Formula, Symmetry, System, Theory, Remark, Result, measured
LaVO₄, "P2₁/c, No. 14", on the r2SCAN structure, "r2SCAN with independent particles and HSE06's gap, where absorption reaches 1 per μm", "by direct transitions alone, 0.10 eV above the indirect gap", calculated optical gap 5.25 eV, "band gap 3.5 eV (monoclinic monazite, powder)"
MgAl2O4 spinel, Fd-3m, -, "r2SCAN, harmonic", -, highest phonon at Γ with LO-TO splitting 855 cm⁻¹, -
Fe₂Mo₃O₈, "P6₃mc, No. 186", -, RPBE, -, volume 11.5 Å³/atom, volume 11.20 Å³/atom (diffraction)
CdI2-type GeI₂, -, -, HSEsol, -, energy of formation -0.33 eV/atom, formation enthalpy -88.002 kJ/mol (298 K)